## wurtzite cadmium sulphide [P6$_3$mc]
DFT (PBE) results
average volume per atom: 26.3 Å³ per atom
observed: volume 25.12 Å³/atom (diffraction)

## Zr$_3$GeO$_8$ [I$\bar{4}$2m], -0.8% isotropic strain within the (001) plane
PET-OMat-S (machine-learned potential) results
average volume per atom: 11.1 Å³ per atom
observed: unstrained Zr3GeO8 (I-42m): volume 10.91 Å³/atom (diffraction)

## LuNaSSe [I41md], +1.5% uniaxial strain along [110]
PET-MAD-S 1.6 (machine-learned potential) results
average volume per atom: 22.6 Å³ per atom

## CuAu-ordered GaInSb$_2$, -3% isotropic strain within the (110) plane
PBE+D3 results
average volume per atom: 31.7 Å³ per atom